Computed values

crystal, space group, system, functional, remark, result, experiment
(0001)-oriented trigonal ordered Au2Ga0.4Al6.6N7 surface, P3m1, -, r2SCAN meta-GGA, -, surface energy 0.85 J/m2, -
tetragonal Al6MgSiSb8, P-42m, -, "a learned potential, quasi-harmonic to first order, on a structure that the potential relaxed and DFT didn't", -, mean linear thermal expansion at 300 K by a learned potential 4.2 10⁻⁶/K; mean linear thermal expansion from 300 to 1000 K by a learned potential 4.8 10⁻⁶/K; mean Grüneisen parameter at 300 K by a learned potential 0.54; thermal pressure coefficient at 300 K by a learned potential 0.70 MPa/K; thermal expansion along a at 300 K by a learned potential 4.2 10⁻⁶/K; thermal expansion along b at 300 K by a learned potential 4.2 10⁻⁶/K, -
hexagonal Re4TiN3, P6_3/mmc, -, r2SCAN meta-GGA, -, density 15.85 g/cm³; energy above competing phases 61 meV/atom; cohesive energy 6.66 eV/atom; states at Fermi level 0.29 per eV per atom, -
(100)-oriented tetragonal MgSiN2 surface, P4_12_12, -, r2SCAN meta-GGA, -, surface energy 1.68 J/m2, -
ZnBeTe2, I-42d, temperature: 300, Boltzmann equation in r2SCAN, -, "mean lattice thermal conductivity in r2SCAN at 300 K 15.9 W/(m K); lattice thermal conductivity in its worst direction at 300 K by the Boltzmann equation in r2SCAN 15.10 W/(m K); ratio of the best direction's lattice thermal conductivity to the worst's at 300 K by the Boltzmann equation in r2SCAN 1.08; mean width of the phonons, as a share of their frequency, at 300 K by the Boltzmann equation in r2SCAN 0.53 %; share of the lattice thermal conductivity that is tunnelling between modes at 300 K by the Boltzmann equation in r2SCAN 0.93 %", -
pilsenite (Bi4Te3), -, -, r2SCAN+D4, -, formation energy -0.19 eV/atom, -
trigonal Y3C12Sb2, P-3m1, spin-orbit: if heavy, "Ziman's formula (on r2SCAN's electron-phonon coupling, with PBEsol's spin-orbit correction)", -, "rise of the phonon-limited resistivity with temperature at 300 K in r2SCAN, with any correction for spin-orbit coupling 0.431 % per K", -
(001)-oriented tetragonal Ta2HfSb surface, P4_2/mmc, -, r2SCAN+rVV10, -, work function 4.22 eV, -
HfNiSi, P-62m, -, Boltzmann equation in r2SCAN, "without scattering by electrons; metallic, and in good metals electrons carry most of the heat; the lattice part leaves out scattering by electrons, so may be too high", ratio of the best direction's lattice thermal conductivity to the worst's at 300 K by the Boltzmann equation in r2SCAN 2.19; lattice thermal conductivity in its worst direction at 300 K by the Boltzmann equation in r2SCAN 5.73 W/(m K); mean lattice thermal conductivity in r2SCAN at 300 K 8 W/(m K), -
NaPd3Hg5, P6/mmm, (0001) surface, r2SCAN meta-GGA, -, work function 3.89 eV, -
orthorhombic BiGeTe3, Cmc2_1, -, HSE06 hybrid DFT, -, calculated least direct gap 0.88 eV, -
tetragonal TiScN2, I4_1/amd, -, r2SCAN meta-GGA, -, magnetic moment 0.00 μB/atom, -
(102)-oriented orthorhombic ZnScHo surface, Pnma, -, DFT (PBEsol), -, surface energy 1.38 J/m2, -
monoclinic HfY5N6, C2/m, -, "phonons alone in r2SCAN, at 300 K", -, mean free path of electrons at 300 K in r2SCAN 14.7 nm, -
triclinic Y2CuS2O14Te2, P-1, -, r2SCAN+U, without scattering by spins, lattice thermal conductivity along a at 300 K by the Boltzmann equation in r2SCAN+U 2.76 W/(m K); lattice thermal conductivity along b at 300 K by the Boltzmann equation in r2SCAN+U 1.79 W/(m K); lattice thermal conductivity along c at 300 K by the Boltzmann equation in r2SCAN+U 2.07 W/(m K); lattice thermal conductivity in its best direction at 300 K by the Boltzmann equation in r2SCAN+U 2.86 W/(m K); mean lattice thermal conductivity with one isotope of each element at 300 K by the Boltzmann equation in r2SCAN+U 2.32 W/(m K), -
hexagonal Al4Sc2C3O3, P-6m2, -, HSE06 hybrid DFT, -, "complexity factor of the electrons in HSE06 4.6; electron mass in HSE06, in the lightest direction 0.44 mₑ; electron mass in HSE06, in the heaviest direction 1.17 mₑ; least vertical distance from the electrons' band to the next, near its edge, in HSE06 0.12 eV; assured complexity factor of the electrons in HSE06 4.6; assured density-of-states mass of the electrons in HSE06 1.54 mₑ", -
cubic In4ON3, P-43m, -, r2SCAN+rVV10, -, magnetic moment 0.00 μB/atom, -
orthorhombic AlK5O4, Pbca, -, HSE06 hybrid DFT, -, calculated least direct gap 3.94 eV, -
rhombohedral YGa3B3O12H3, R3, -, r2SCAN meta-GGA, -, magnetic moment 0.00 μB/atom, -
ilmenite-type NbLiO3, -, -, r2SCANh, without LO-TO splitting, highest zone-center phonon 805 cm-1, "highest zone-centre phonon 738 cm⁻¹ (powder, Raman scattering)"
ilmenite AgSbO3, R-3, -, r2SCAN meta-GGA, -, static dielectric constant 10.4, -
Mn2TiAl, Fm-3m, -, revTPSS, -, volume 12.8 Å³/atom, -
hexagonal Sc4ZnN3, P6_3/mmc, -, "Meep, on r2SCAN", -, wire-grid extinction ratio at 365 nm 14.3 dB; wire-grid transmittance at 365 nm 69 %, -
Ca2In2O5, Pnma, -, r2SCAN meta-GGA, -, magnetic moment 0.00 μB/atom, -
CsCu3Se2, C2/m, -, r2SCAN+rVV10, -, shear modulus 18 GPa; Young's modulus 48 GPa, -
(51-1)-oriented monoclinic Al2Cu8Si surface, C2/m, -, r2SCAN meta-GGA, -, work function 4.85 eV, -
tetragonal MgCu2SiTe4, I-42m, "temperature: 600, bands: hse06, carriers: electrons, doping: 19", "AMSET without the carriers' screening of phonons (r2SCAN's bands fitted to HSE06's, with spin-orbit coupling)", -, mobility of electrons at 600 K by AMSET 87 cm²/(V s); mobility of electrons at 600 K by AMSET along the second-best axis 98 cm²/(V s); share of polar phonons in the pure crystal's scattering of electrons at 600 K 83 %; rate at which polar phonons scatter electrons in the pure crystal at 600 K 38.0 per ps; mobility with 10¹⁹ electrons per cm³ at 600 K by AMSET 57 cm²/(V s); conductivity with 10¹⁹ electrons per cm³ at 600 K by AMSET 91 S/cm, -
WMoTe2S2, Pmn21, -, HSE06 hybrid DFT, -, calculated least direct gap 0.11 eV, -
monoclinic WV2TaLaCa3O12, P2_1, -, r2SCAN+U, -, magnetic moment 0.00 μB/atom, -
SbS2, P-3m1, -, rev-vdW-DF2, -, magnetic moment 0.00 μB/atom, -
CaHf2N3, Pnma, -, "r2SCAN, for the best-conducting or the mean polarisation", -, energy of the lowest plasmon for the best-conducting or the mean polarisation 2.14 eV, -
LiLaMg2, Fm-3m, (210) surface, r2SCAN meta-GGA, -, surface energy 0.80 J/m2, -